First-principles data

ordered Ge0.4Si0.6Se (C2/m, no. 12); r2SCAN+rVV10; magnetic moment 0.00 μB per atom
TiTaF7 (Pnnm, no. 58); r2SCAN+U+rVV10; volume 13.0 Å³ per atom
Mg2SiO4 (Fd-3m); r2SCAN+rVV10; volume 9.3 Å³ per atom; vs observed: volume 9.36 Å³/atom (diffraction)
K3CaY3Te7 (R3m), (11-20) surface; r2SCAN+rVV10; ionization energy 4.36 eV
InReS3 (P-1, no. 2); r2SCAN+rVV10; calculated least direct gap 0.49 eV
MnFe3 (Pm-3m, no. 221); DFT-r2SCAN; density 7.81 g/cm³; energy above competing phases 112 meV/atom; cohesive energy 4.19 eV/atom; states at Fermi level 0.50 per eV per atom
Ti3CO3 (C2/m); r2SCAN+rVV10; density 4.59 g/cm³; cohesive energy 7.02 eV/atom; states at Fermi level 0.285 per eV per atom
LaHfCoSi (P4/nmm); DFT-r2SCAN; volume 23.1 Å³ per atom
Er2Fe17H (R-3m, no. 166); DFT-r2SCAN; density 8.23 g/cm³; energy above competing phases 79 meV/atom; states at Fermi level 0.49 per eV per atom
TcAg2Zn (P-31m, no. 162); DFT-r2SCAN; magnetic moment 0.00 μB per atom
CsClO4 (P4/ncc, no. 130); DFT-r2SCAN; volume 18.4 Å³ per atom; vs observed: CsClO4 (F-43m): volume 21.01 Å³/atom (diffraction)
Ga2RuOS2 (Pbcm, no. 57); r2SCAN+rVV10; density 5.82 g/cm³; energy above competing phases 99 meV/atom; cohesive energy 4.62 eV/atom
MoGa2As4 (I-4, no. 82); DFT-r2SCAN; magnetic moment 0.00 μB per atom
Nb3V2N6 (P63/mcm, no. 193); PBEsol+DMFT at 600 K with a fixed double counting, paramagnetic; paramagnet's gap by DMFT 0.0 eV; mass enhancement by DMFT 1.40; electronic heat capacity coefficient γ by DMFT, per formula unit 21.7 mJ/(mol K²); largest instantaneous local moment along one axis by DMFT 1.72 μB; paramagnet's largest lasting local moment along one axis by DMFT 0.38 μB
Mn4ZnGa (P3m1); DFT-r2SCAN; bulk modulus 92 GPa
Co2Rh (P63/mmc, no. 194), (0001) slab; DFT-r2SCAN; surface energy 2.50 J/m²
Mn3Ni24Sn5 (Pm-3m); DFT-r2SCAN; volume 12.1 Å³ per atom
SrCr3Ga5 (P4/nmm); DFT-r2SCAN; density 6.04 g/cm³; energy above competing phases 99 meV/atom; cohesive energy 3.14 eV/atom; states at Fermi level 0.33 per eV per atom
CuNiO2 (I41/amd); r2SCAN+U; shear modulus 80 GPa; Young's modulus 209 GPa
Y4As2Se3 (C2/m, no. 12); r2SCAN+rVV10; formation energy -2.03 eV per atom
Hf4PtSi5 (P-1, no. 2); DFT-r2SCAN; volume 16.4 Å³ per atom
Co2RhBi3 (P63/mcm, no. 193); r2SCAN+rVV10; magnetic moment 0.45 μB per atom
IrTa2O7 (Pnna, no. 52); r2SCAN+rVV10; formation energy -2.40 eV per atom
AlF3 (Cmcm); DFT-r2SCAN; density 2.86 g/cm³; energy above competing phases 8 meV/atom; cohesive energy 5.42 eV/atom; vs observed: AlF3 (R-3c): cohesive energy 2067.5 kJ/mol (298 K, standard enthalpy of atomisation); AlF3 (trigonal, R-3c): density 3.1 g/cm³
K4CdO3 (Imm2); r2SCAN+rVV10; density 3.25 g/cm³; energy above competing phases 80 meV/atom; cohesive energy 2.93 eV/atom
Cs6GaBi3 (P21/m, no. 11); r2SCAN+rVV10; volume 45.5 Å³ per atom
D03 Fe3Ga (Fm-3m, no. 225), (331) slab; DFT-r2SCAN; work function 4.32 eV
InMo6Se8 Chevrel phase; PBEsol+DMFT at 600 K with a fixed double counting; magnetic ions' share of the states at the poorer edge of the gap by DMFT, taken as 0 if there is no gap or a wide band sets it 0.00 %
SrGaO (P2/m); DFT-r2SCAN; magnetic moment 0.00 μB per atom
LaF3 (P63/mmc); DFT-r2SCAN; shear modulus 35 GPa; Young's modulus 96 GPa; vs observed: LaF3 (P-3c1): shear modulus 46 GPa, Young's modulus 120 GPa
Mn3Ni24Ge5 (P4/mmm, no. 123), (001) slab; DFT-r2SCAN; surface energy 2.17 J/m²
MnNi3Al2 (P4/mmm, no. 123); DFT-r2SCAN; shear modulus 56 GPa; Young's modulus 151 GPa